Computed values

rock-salt indium monotelluride, -2% strain applied along the [001] axis / DFT-PBE / electronic density of states near the Fermi level (within about 0.2 eV): 0.499 states/eV per atom / mean carrier speed at the Fermi energy: 9.118 10⁵ m/s / σ (uniaxial, tension positive): -1.656 GPa
B3 hafnium nitride / DFT-PBEsol / atomic volume: 14.4 Å3/atom [experiment: HfN (Fm-3m): volume = 11.53 Å³/atom (diffraction)]
Ba2NiSe3O9 (space group P-1) / PBE+U / lattice parameter along the a axis: 7.553 Å / unit-cell parameter b: 7.924 Å / c-axis lattice parameter: 9.234 Å
rhombohedral SrSc2B2O7 (space group R32, rhombohedral) / MACE-MPA-0 (machine-learned potential) / min. optical phonon freq. at Γ (imag. as negative): 44.25 cm^-1
TiTaRuCu (space group P4mm) / DFT-r2SCAN / crystal density: 11.02 g/cm3 / mean distance to the closest neighbouring atom: 2.646 Å / lattice parameter along the a axis: 3.064 Å / c-axis lattice parameter: 6.315 Å / avg. NN distance at the Cu site (14 neighbors): 2.856 Å
trigonal In2S2Se (space group P-3m1, trigonal) / r²SCAN+D3(BJ) (remark: doubtful: it includes the strain energy of another functional's geometry) / enthalpy of formation: -0.51 eV per atom
rhombohedral NiFe (space group R-3m, rhombohedral) / DFT (LDA) / atomic volume: 10.3 Å3/atom [experiment: NiFe (P4/mmm): volume = 11.49 Å³/atom (diffraction)]
Ag2AlGaSe4 (space group Ama2) / DFT-r2SCAN (remark: doubtful: it includes the strain energy of another functional's geometry) / total-energy difference E − E(ordered I-4): 86.18 meV atom⁻¹
monoclinic CoPt4Ni3Si8 (space group Pm, monoclinic), +1.6% strain applied along the [001] axis / DFT-PBE / electronic density of states near the Fermi level (within about 0.4 eV): 0.287 states/eV per atom / strain energy Es: 1.921 meV atom⁻¹ / σ (uniaxial, tension positive): 2.840 GPa
NbWTe3S, nanosheet / DFT-r2SCAN / E_vac − EF: 5.13 eV
KCoO2 (space group I-4), +1.5% biaxial strain in the (001) plane / DFT-PBE / magnetic moment per atom: 0.00 μ_B/atom
cubic ordered AlSb0.25As0.75 (space group P-43m, cubic), under biaxial strain of -0.75% in the (001) plane / DFT-PBE / atomic volume: 24.9 Å3/atom
trigonal In3Ga2AlP6 (space group P3m1, trigonal), under biaxial strain of +2.4% in the (0001) plane / DFT-PBEsol / atomic volume: 23.6 Å3/atom
trigonal Ge2Ga2O5 (space group P-3m1, trigonal) / rVV10 / atomic volume: 12.2 Å3/atom
SnBiSbS4, sheet / DFT-PBEsol (remark: doubtful) / ionisation energy: 5.86 eV
rhombohedral CoCuSi4 (space group R-3m, rhombohedral) / PET-OMAD-S (machine-learned potential) / atomic volume: 13.3 Å3/atom
monoclinic ordered Ga0.5Al0.5As0.5Sb0.5 (space group Pm, monoclinic) / SevenNet-0 (machine-learned potential) / min. optical phonon freq. at Γ (imag. as negative): 49.02 cm^-1
Sn2GeSiO8 (space group I-4) / DFT-PBE / atomic volume: 10.4 Å3/atom
ZrSnSe3Te, sheet / DFT-PBEsol (remark: doubtful) / E_vac − EF: 5.49 eV
CrFeBAs (space group Pmn21) / PET-OMat-S (machine-learned potential) (remark: without LO-TO splitting) / highest optical phonon frequency at Γ: 645 cm^-1
orthorhombic In5Sb4Bi (space group Imm2, orthorhombic), under biaxial strain of +1.5% in the (001) plane / DFT-PBEsol / distance from In to its farthest first-shell neighbor: 2.911 Å / relative change in the (001) interplanar spacing: -1.730 %
orthorhombic Sr2SnS4 (space group Ama2, orthorhombic), -1% strain applied along the [100] axis / DFT-PBEsol / atomic volume: 26.2 Å3/atom [experiment: unstrained Sr2SnS4 (Ama2): volume = 26.61 Å³/atom (diffraction)]
trigonal ordered ZnS0.5Se0.5 (space group P3m1, trigonal), under biaxial strain of -0.5% in the (0001) plane / DFT-r2SCAN / calculated direct band gap: 2.089 eV
cubic Ni2MnIn (space group Fm-3m, cubic) / DFT-r2SCAN / magnetic moment per atom: 1.18 μ_B/atom [experiment: saturation moment per atom = 1.028 μB (5 K, SQUID magnetometry)]